DFT results

intermetallic Ag$_3$Au$_3$Sn$_2$ in P$\bar{6}$m2, fixed Ag$_3$Cu$_3$Sn$_2$ cell
functional: r2SCAN+rVV10
average DOS within approximately ±0.2 eV of the Fermi level: 0.221 states/eV per atom

Ru, under biaxial strain of +2% in the (0001) plane
functional: DFT (r2SCAN)
average DOS within approximately ±0.2 eV of the Fermi level: 0.799 states/eV per atom
⟨v$_F$⟩: 6.546 10⁵ m/s

NiGe (nickel germanide) in P6/mmm
functional: DFT (PBE)
average DOS within approximately ±0.2 eV of the Fermi level: 0.679 states/eV per atom

WMoGeSi3 in Amm2, -2.25% uniaxial strain along [001]
functional: DFT (PBE)
remark: doubtful
average DOS within approximately ±0.2 eV of the Fermi level: 0.094 states/eV per atom

Bi$_3$Se$_4$ (bismuth selenide) in R$\bar{3}$m, +1.6% uniaxial strain parallel to [11$\bar{2}$0]
functional: revPBE+D3(BJ)
average DOS within approximately ±0.2 eV of the Fermi level: 0.380 states/eV per atom

L10 NiPd, [100], [001] shear strain component = +1.2%
functional: DFT (PBE)
average DOS within approximately ±0.2 eV of the Fermi level: 1.670 states/eV per atom
⟨v$_F$⟩: 2.713 10⁵ m/s
spin polarisation near the Fermi level: -77.00 %
maximum spin magnetic moment on a single atom: 0.774 μ_B
strain energy: 0.632 meV per atom
shear stress: 1.263 GPa

TaVN in P4/nmm
functional: DFT (PBE)
average DOS within approximately ±0.2 eV of the Fermi level: 0.413 states/eV per atom

CoB (cobalt boride) in Pnma, -3.6% uniaxial strain parallel to [100]
functional: DFT (r2SCAN)
remark: doubtful
average DOS within approximately ±0.2 eV of the Fermi level: 0.104 states/eV per atom

AlGaSb$_2$ (aluminum gallium antimonide) in P4/mmm
functional: PBE+D3
average DOS within approximately ±0.2 eV of the Fermi level: 0.557 states/eV per atom
⟨v$_F$⟩: 8.460 10⁵ m/s

α-Sn
functional: SCAN
remark: doubtful
average DOS within approximately ±0.2 eV of the Fermi level: 0.070 states/eV per atom

Zr$_2$Mo$_3$C$_3$Sn$_2$ in P3m1, fixed Ge$_2$Mo$_3$C$_3$Sn$_2$ cell
functional: vdW-DF-cx
average DOS within approximately ±0.2 eV of the Fermi level: 0.651 states/eV per atom

khatyrkite (Al$_2$Cu), under biaxial strain of +3% in the (001) plane
functional: optB86b-vdW
remark: doubtful: the k-mesh, or the interpolation on it, may be too coarse
average DOS within approximately ±0.2 eV of the Fermi level: 0.322 states/eV per atom

PbGe4 in I-4m2
functional: DFT (LDA)
remark: doubtful
average DOS within approximately ±0.2 eV of the Fermi level: 0.125 states/eV per atom

B2 TaRu
functional: DFT (PBE)
average DOS within approximately ±0.2 eV of the Fermi level: 1.555 states/eV per atom

Pt2Ni2GeSi3 in Pm, -2.4% biaxial strain in the (010) plane
functional: DFT (PBE)
average DOS within approximately ±0.2 eV of the Fermi level: 0.258 states/eV per atom

intermetallic La$_3$Al in Pm$\bar{3}$m
functional: DFT (r2SCAN)
average DOS within approximately ±0.2 eV of the Fermi level: 1.250 states/eV per atom
⟨v$_F$⟩: 3.361 10⁵ m/s

Cd$_4$As$_2$S in P3m1
functional: DFT (LDA)
average DOS within approximately ±0.2 eV of the Fermi level: 0.094 states/eV per atom

Ti$_3$PdSi$_4$ (titanium palladium silicide) in Pm
functional: SCAN
average DOS within approximately ±0.2 eV of the Fermi level: 0.597 states/eV per atom

intermetallic RuNi$_2$Al in Fm$\bar{3}$m
functional: DFT (PBEsol)
average DOS within approximately ±0.2 eV of the Fermi level: 1.389 states/eV per atom
⟨v$_F$⟩: 1.486 10⁵ m/s
spin polarisation near the Fermi level: -49.86 %
maximum spin magnetic moment on a single atom: 0.535 μ_B

ScRuAl$_2$O$_6$ (scandium ruthenium aluminum oxide) in R3
functional: DFT (PBEsol)
average DOS within approximately ±0.2 eV of the Fermi level: 0.544 states/eV per atom
spin polarisation near the Fermi level: -99.44 %
maximum spin magnetic moment on a single atom: 0.762 μ_B

SrRuO3 in I4/mcm
functional: revTPSS
average DOS within approximately ±0.2 eV of the Fermi level: 0.322 states/eV per atom
spin polarisation near the Fermi level: -51.76 %
maximum spin magnetic moment on a single atom: 1.348 μ_B
experimental value: SrRuO3 (Pnma): ordered moment = 1.4 μB (for Ru, neutron powder diffraction)

Fe$_2$AlB$_2$ (iron aluminum boride) in Cmmm
functional: DFT (PBEsol)
average DOS within approximately ±0.2 eV of the Fermi level: 0.431 states/eV per atom
spin polarisation near the Fermi level: -7.50 %
maximum spin magnetic moment on a single atom: 1.329 μ_B
experimental value: ordered moment = 1 μB (orthorhombic AlFe2B2 type, powder, for Fe, magnetometry)

MnGa in P4/mmm, on the lattice of TiGa
functional: DFT (PBE)
average DOS within approximately ±0.2 eV of the Fermi level: 0.735 states/eV per atom
⟨v$_F$⟩: 3.949 10⁵ m/s
spin polarisation near the Fermi level: -12.54 %
maximum spin magnetic moment on a single atom: 3.418 μ_B

NiAs-type MoN in P63/mmc, +1.5% shear strain between [0001] and [11-20]
functional: DFT (PBE)
remark: doubtful: the run may have ended in a false, metastable or unconverged electronic or spin state
average DOS within approximately ±0.2 eV of the Fermi level: 0.471 states/eV per atom
⟨v$_F$⟩: 7.863 10⁵ m/s